With r²SCAN+rVV10, we obtain for Cs2PoF6 [Fm-3m] a bulk modulus B0 of 16 GPa.
With r²SCANh, we obtain for LuBiO3 [R-3] a formation energy per atom of -2.48 eV atom⁻¹.
Calculations on SrTa2O6 (strontium metatantalate) [Pbcn] with hybrid DFT (HSE06) yield a formation energy per atom of -3.09 eV atom⁻¹.
With DFT (r2SCAN), we obtain for EuCdSi [P-6m2] a G-modulus of 34.3 GPa and a Young's modulus of 84 GPa.
With HSE06 with spin-orbit coupling, we obtain for RhPSe [P213] a theoretical VBM–CBM gap of 1.80 eV.
With r²SCAN+U, we obtain for YNiO3 [P21/c] an average volume per atom of 10.6 Å^3/atom.
With DFT (r2SCAN), we obtain for GaBO3 [P6322] an average volume per atom of 8.7 Å^3/atom. Experiment gives GaBO3 (R-3c) a volume of 8.53 Å³/atom (100 K, diffraction).
With r²SCANh, we obtain for Sb6O13 [Imm2] an average volume per atom of 14.3 Å^3/atom.
With DFT (r2SCAN), we obtain for NaFeS2 [Cmce] a largest atomic magnetic moment of 3.31 μ_B, a magnetization of 0.00 T and an energetic preference for ferromagnetism over the lowest-lying alternative ordering of -527 meV per magnetic atom.
Calculations on LuTaO4 [Cmc21] with hybrid DFT (HSE06) yield a magnetization M of 0.00 μB per atom.
Calculations on Mg2ZnP2 [P-3m1] with r²SCAN+rVV10 yield a density of 3.22 g/cm^3, an energy above the convex hull of competing phases of 13 meV atom⁻¹ and a cohesive energy Ec of 3.11 eV atom⁻¹.
Calculations on Rb2DyCuSe3 [R-3m] with DFT-PBEsol yield an average volume per atom of 27.7 Å^3/atom.